trigonal IrRhNiAl3 (P3m1), neutral v_Ni defect, 36-site supercell | SOGGA | density of states within about 0.4 eV of the Fermi level 0.437 states/eV per atom
hexagonal YNi2Zn3 (P6/mmm), Sr_Y defect, 1-in-6 replacement | LDA | density of states within about 0.4 eV of the Fermi level 0.589 states/eV per atom
cubic Cu6CrO8 (Fm-3m), neutral F_i defect, 30-site supercell | r²SCAN (remark: doubtful: the cells may be in different spin or electronic states, so their differences needn't come from the stated change) | density of states within about 0.4 eV of the Fermi level 0.216 states/eV per atom | spin polarisation near the Fermi level 15.29 % | net spin moment of the cell 5.084 μB | largest spin moment on one atom 2.407 μB
cubic ordered Hf0.25Zr0.75P (Pm-3m) | r2SCAN+SOC | density of states within about 0.4 eV of the Fermi level 0.440 states/eV per atom
Y6As2PTe3 (P-1), neutral P interstitial, 36-atom cell | r2SCAN+D3(BJ) | density of states within about 0.4 eV of the Fermi level 0.307 states/eV per atom
tetragonal CaRhAl5 (P4/mmm), Zr_Ca defect, 1-in-4 replacement | HSE06 | density of states within about 0.4 eV of the Fermi level 0.245 states/eV per atom
L12 PtNi3 (Pm-3m), Mo_Pt defect, 1-in-8 replacement | r2SCAN+rVV10 | density of states within about 0.4 eV of the Fermi level 1.168 states/eV per atom | spin polarisation near the Fermi level -56.19 % | net spin moment of the cell 18.49 μB | largest spin moment on one atom 0.828 μB
hexagonal MnCoGe (P6_3/mmc) | rVV10 | density of states within about 0.4 eV of the Fermi level 0.815 states/eV per atom | spin polarisation near the Fermi level -13.14 % | largest spin moment on one atom 2.301 μB; vs lab value: ordered moment 2.4 μB (hexagonal Ni2In-type, for Mn, NMR)